Calculated properties

When B2BaF8 (space group C2/m) is calculated with r2SCAN+rVV10, the volume is 12.3 Å³ per atom. In experiments on B2BaF8 (C2/m), the volume is 12.61 Å³/atom (200 K, diffraction). When CsI3Sr (space group Cmcm) is calculated with r2SCAN+rVV10, the net magnetic moment is 0.00 μB per atom. When CsBaBr3 (space group R3c) is calculated with r2SCAN+rVV10, the density is 3.73 g/cm³, the energy above competing phases is 85 meV/atom and the cohesive energy is 3.77 eV/atom. Experiment gives CsBaBr3 (phase not stated) a density of 3.8 g/cm³ (single crystal, Eu-doped). When Cl2OW (space group I41/amd) is calculated with DFT-r2SCAN, the largest atomic moment is 0.66 μB, the magnetisation is 0.00 T and the lead of parallel spins over the best other order is -55 meV per magnetic atom. We ran DFT-r2SCAN on AlMo2Ti (space group Fm-3m) and found that its volume is 15.4 Å³ per atom. We ran r2SCAN+rVV10 on BeMnNi6Te (space group Amm2) and found that its energy above competing phases is 56 meV/atom and its states at Fermi level is 0.55 per eV per atom. We ran r2SCAN+rVV10 on Cs2SiN2 (space group C2/m) and found that its bulk modulus is 28 GPa. We ran DFT-PBE on PbTaO3 (space group Fd-3m) and found that its bulk modulus is 144 GPa. We ran DFT-r2SCAN on CsF3Mn (space group R-3m) and found that its net magnetic moment is 0.00 μB per atom. When AgTe2Tl (space group P4/nmm) is calculated with r2SCAN+rVV10, the bulk modulus is 35 GPa. When CaF5Ti (space group C2/c) is calculated with r2SCAN+U, the calculated band gap is 2.07 eV. We ran DFT-r2SCAN on FeN2Sr (space group I-42d) and found that its density is 5.21 g/cm³, its cohesive energy is 4.49 eV/atom and its states at Fermi level is 0.34 per eV per atom.